Computed values

| Formula | Symmetry | Method | Remark | Result | experimental value |
|---|---|---|---|---|---|
| rhombohedral CaHf2O2N2 | R-3m | HSE | - | highest Γ-point phonon frequency without LO–TO splitting (HSE06) 776 cm^-1; integrated molar absorption coefficient of the strongest IR line at the HSE06 level 3639 km/mol per formula unit; HSE06 total integrated infrared absorption intensity per unit volume 75.01 km/mol per Å³; HSE06 IR intensity ratio I_max/ΣI 48 %; HSE06 frequency of the most intense IR mode 569 cm^-1 | - |
| orthorhombic KO2 | Immm | HSE06+D3 | - | highest Γ-point phonon frequency without LO–TO splitting (HSE06) 1291 cm^-1; Raman scattering efficiency of the strongest peak above 50 cm⁻¹ (HSE06) 294.4 10⁻⁹ per cm and steradian; fraction of the total integrated Raman intensity in the strongest peak (HSE06) 63 %; sum of HSE06 scattering efficiencies of all Raman peaks above 50 cm⁻¹ excluding longitudinal optical phonons 468.1 10⁻⁹ per cm and steradian; dominant Raman peak frequency from the HSE06 hybrid functional 115 cm^-1 | KO2 (I4/mmm): highest zone-centre phonon 1146 cm⁻¹ (single crystal, Raman) |
| orthorhombic Sr2CeO4 | Pbca | HSE | - | highest Γ-point phonon frequency without LO–TO splitting (HSE06) 650 cm^-1; integrated molar absorption coefficient of the strongest IR line at the HSE06 level 1127 km/mol per formula unit; HSE06 total integrated infrared absorption intensity per unit volume 52.55 km/mol per Å³; HSE06 IR intensity ratio I_max/ΣI 18 %; HSE06 frequency of the most intense IR mode 274 cm^-1 | - |
| orthorhombic PO2F | Pna2_1 | HSE06+D3 | relaxed again to a b axis 12% shorter than its try's | highest Γ-point phonon frequency without LO–TO splitting (HSE06) 1409 cm^-1; HSE06 IR intensity ratio I_max/ΣI 28 %; integrated molar absorption coefficient of the strongest IR line at the HSE06 level 649 km/mol per formula unit; HSE06 total integrated infrared absorption intensity per unit volume 45.71 km/mol per Å³; HSE06 frequency of the most intense IR mode 995 cm^-1 | - |
| orthorhombic Yb2HfO4 | Pbam | HSE | - | highest Γ-point phonon frequency without LO–TO splitting (HSE06) 631 cm^-1; integrated molar absorption coefficient of the strongest IR line at the HSE06 level 1769 km/mol per formula unit; HSE06 total integrated infrared absorption intensity per unit volume 54.38 km/mol per Å³; HSE06 IR intensity ratio I_max/ΣI 34 %; HSE06 frequency of the most intense IR mode 264 cm^-1 | - |
| rhombohedral BiCuO2 | R-3m | HSE | - | highest Γ-point phonon frequency without LO–TO splitting (HSE06) 626 cm^-1 | - |
| triclinic CaLa(O2)2F | P1 | HSE | - | highest Γ-point phonon frequency without LO–TO splitting (HSE06) 1000 cm^-1; Raman scattering efficiency of the strongest peak above 50 cm⁻¹ (HSE06) 89.5 10⁻⁹ per cm and steradian; sum of HSE06 scattering efficiencies of all Raman peaks above 50 cm⁻¹ excluding longitudinal optical phonons 279.8 10⁻⁹ per cm and steradian; fraction of the total integrated Raman intensity in the strongest peak (HSE06) 32 %; dominant Raman peak frequency from the HSE06 hybrid functional 1000 cm^-1 | - |
| rhombohedral Bi6MoO12 | R-3 | HSE | - | highest Γ-point phonon frequency without LO–TO splitting (HSE06) 808 cm^-1; Raman scattering efficiency of the strongest peak above 50 cm⁻¹ (HSE06) 1279.0 10⁻⁹ per cm and steradian; sum of HSE06 scattering efficiencies of all Raman peaks above 50 cm⁻¹ excluding longitudinal optical phonons 5726.8 10⁻⁹ per cm and steradian; fraction of the total integrated Raman intensity in the strongest peak (HSE06) 22 %; dominant Raman peak frequency from the HSE06 hybrid functional 148 cm^-1 | - |
| orthorhombic BaPrCuS3 | Cmcm | HSE | - | highest Γ-point phonon frequency without LO–TO splitting (HSE06) 308 cm^-1; integrated molar absorption coefficient of the strongest IR line at the HSE06 level 741 km/mol per formula unit; HSE06 total integrated infrared absorption intensity per unit volume 14.94 km/mol per Å³; HSE06 IR intensity ratio I_max/ΣI 33 %; HSE06 frequency of the most intense IR mode 175 cm^-1 | - |
| orthorhombic IBr | Cmcm | HSE06+D3 | - | highest Γ-point phonon frequency without LO–TO splitting (HSE06) 191 cm^-1; HSE06 IR intensity ratio I_max/ΣI 56 %; integrated molar absorption coefficient of the strongest IR line at the HSE06 level 269 km/mol per formula unit; HSE06 total integrated infrared absorption intensity per unit volume 6.74 km/mol per Å³; HSE06 frequency of the most intense IR mode 106 cm^-1 | - |
| Na2NiHfO4 | C2/c | HSE | - | highest Γ-point phonon frequency without LO–TO splitting (HSE06) 659 cm^-1; Raman scattering efficiency of the strongest peak above 50 cm⁻¹ (HSE06) 41.5 10⁻⁹ per cm and steradian; sum of HSE06 scattering efficiencies of all Raman peaks above 50 cm⁻¹ excluding longitudinal optical phonons 107.1 10⁻⁹ per cm and steradian; fraction of the total integrated Raman intensity in the strongest peak (HSE06) 39 %; dominant Raman peak frequency from the HSE06 hybrid functional 644 cm^-1 | - |
| monoclinic Ag2MgGeS4 | Pc | HSE | - | highest Γ-point phonon frequency without LO–TO splitting (HSE06) 396 cm^-1; integrated molar absorption coefficient of the strongest IR line at the HSE06 level 290 km/mol per formula unit; HSE06 total integrated infrared absorption intensity per unit volume 12.06 km/mol per Å³; HSE06 IR intensity ratio I_max/ΣI 13 % | - |